First-principles data

compound & symmetry & case & functional & result \\
\hline
RhHg4 (211) & #229 & - & r²SCAN+rVV10 & workfunction 4.17 eV \\
NaH2S3 & P1 & - & derived from HSE06, and from the study of self-trapping (r²SCAN+rVV10, with the carrier's self-interaction removed) & theoretical Eg − STH level depth 2.04 eV \\
Co2P2O7 & #14 & neutral O vacancy defect (Vac_O), under oxygen-rich conditions & r²SCAN+U & formation enthalpy 4.24 eV \\
NaGeSi2As3 & P63/m & - & r²SCAN+rVV10 & mass per unit volume 3.22 g/cm3; formation energy with respect to competing phases 29 meV/atom; cohesive energy per atom 3.64 eV/atom \\
ordered LiSrSb0.75As0.25 & #26 & - & HSE06 & theoretical Eg 1.35 eV \\
Ge3SeS2 & #62 & - & HSE06 & theoretical Eg 0.17 eV \\
PdPt2Cu3Ag12Au18 & #164 & - & r2SCAN & mass per unit volume 15.23 g/cm3; formation energy with respect to competing phases 73 meV/atom; cohesive energy per atom 3.44 eV/atom; DOS(EF) 0.26 per eV per atom \\
TcSi23O44(BO3) & #1 & pH: 7 & a Pourbaix diagram (r²SCAN, with tabulated energies of ions and oxides) & Gibbs free energy relative to the stable Pourbaix phases at 1.23 V and pH 7 0.24 eV/atom; proportion of atoms other than O and H forming aqueous or gaseous species at 1.23 V and pH 7 100 %; Pilling–Bedworth ratio for the O-containing solids formed at pH 7 and 1.23 V 0.0 \\